r2SCAN predicts that In3Ni2CoTh3 (P-62m) (NM calculation) has a modulus of elasticity in shear of 33 GPa and a tensile modulus of 91 GPa.
r2SCAN+D4 gives C2N2S (Fmm2) an average volume per atom of 20.0 Å^3/atom. Experiment gives C2N2S (Pbca) a volume of 18.88 Å³/atom (diffraction).
r2SCAN+rVV10 predicts that RaBaI3 (Cmc21) has a net magnetization of 0.00 Bohr magnetons per atom.
r2SCAN predicts that ScFe4NaO8 (R3m) has a calculated band gap of 1.19 eV.
r2SCAN+rVV10 gives EuPb3Se4 (Cmmm) a mass per unit volume of 7.81 g/cc, a decomposition energy (negative if stable) of 8 meV atom⁻¹, an atomization energy per atom of 3.90 eV/atom and a DOS at the Fermi level of 0.12 per eV per atom.
r2SCAN gives Fe4ScAs2 (P4_2/mnm) a maximum local moment m_max of 2.76 μ_B, a magnetization of 1.20 T, an absolute spin polarisation at the Fermi level of 63 % and an energy advantage of parallel spin alignment over the best alternative arrangement of 60.6 meV per magnetic atom.
DD-r2SCANH with spin-orbit coupling gives AlTl3F6 (Fm-3m) a DD-r2SCANH minimum direct gap minus fundamental gap of 0.00 eV.
r2SCAN+rVV10 gives RhAsTe (Pbca) a mass per unit volume of 8.42 g/cc, a decomposition energy (negative if stable) of -47 meV atom⁻¹ and an atomization energy per atom of 4.37 eV/atom. In experiments on RhAsTe (pyrite type, Pa-3), the density is 8.66 g/cm³ (298 K, X-ray density).
r2SCAN+U gives MnNi3Cl8 (R-3m) (remark: the magnetic order is undecided) a net magnetization of 0.00 Bohr magnetons per atom.
PBE gives TlBSe2 (C2/m) a net magnetization of 0.00 Bohr magnetons per atom.
HSEsol gives Pt2CsSe2 (R-3m) an enthalpy of formation of -0.72 eV/atom.
r2SCAN+rVV10 predicts that Fe3O4 (Imma) has an enthalpy of formation of -1.68 eV/atom. Experimentally, Fe3O4 (magnetite, α, Fd-3m) has a formation enthalpy of -1118.4 kJ/mol (298 K).